Within HSE06, MgAs2P2 (P21/c) is found to have a theoretical smallest valence-to-conduction band separation at the same k-point of 1.26 eV. Within r2SCAN, PdLi4H4 (P4/nmm) is found to have a cell volume per atom of 9.1 A^3/atom. Within r2SCAN, dithallium tritelluride (Tl2Te3) (Immm) is found to have a ΔH_f of -0.23 eV/atom. Measurements on Tl2Te3 (C2/c) find a formation enthalpy of -90.2 kJ/mol (at 298 K, by electromotive force measurements). Within HSE06+D3, HOF (P212121) is found to have a ΔH_f of -0.45 eV/atom. GaPN2 (P21) was studied in phonons at Γ and the response to a field (r²SCAN), where its ε_static as supplied to AMSET equals 8.9 and its effective POP energy equals 65 meV. Tl3Sr (Pm-3m) was studied in r2SCAN, where its cell volume per atom equals 30.3 A^3/atom. Within r2SCAN, BeNaSb (P63/mmc) is found to have a mass density of 3.68 g cm⁻³, a decomposition energy (negative if stable) of 3 meV/atom and a cohesive energy E_c of 2.78 eV/atom. As measured, BeNaSb (P63/mmc) has a density of 3.71 g/cm³ (Ni2In type, directly measured density). elpasolite BiNaCs2Br6 was studied in r²SCAN+rVV10, where its net spin moment equals 0.00 μB per atom. Sn3B2O6 (R-3c) was studied in r2SCAN, where its optical dielectric constant calculated with r2SCAN equals 4.81. Within r2SCAN, AuCs2 (Cmcm) is found to have a ΔH_f of -0.22 eV/atom. SnIn2Pt5Pd4 (P4/mmm) was studied in r2SCAN, where its spectral bandwidth of optical hyperbolicity equals 0.00 eV, its chroma C* equals 3, its lightness index L* equals 85, its color coordinate a* equals 0.00, its CIELAB b* equals 3 and its minimum ħω_p over polarizations equals 3.51 eV. theta-tantalum nitride (P-6m2) was studied in r2SCAN, where its frequency of the highest optical mode at q = 0 neglecting LO–TO splitting equals 548 cm⁻¹, its lowest optic-mode frequency ω_opt,min equals 530 cm⁻¹ and its root mean square phonon frequency ω_rms equals 379 cm⁻¹. HgY (Pm-3m) was studied in r2SCAN, where its mass density equals 9.45 g cm⁻³, its decomposition energy (negative if stable) equals -50 meV/atom, its cohesive energy E_c equals 2.88 eV/atom and its DOS(E_F) equals 0.67 per eV per atom. ordered Na0.5Li2.5Sn (R3m) was studied in r2SCAN, where its cell volume per atom equals 19.5 A^3/atom. CdInBr3 (Pnma) was studied in r²SCAN+rVV10, where its net spin moment equals 0.00 μB per atom. Within r2SCAN, AuBaI3 (Cm) is found to have a ΔH_f of -1.21 eV/atom.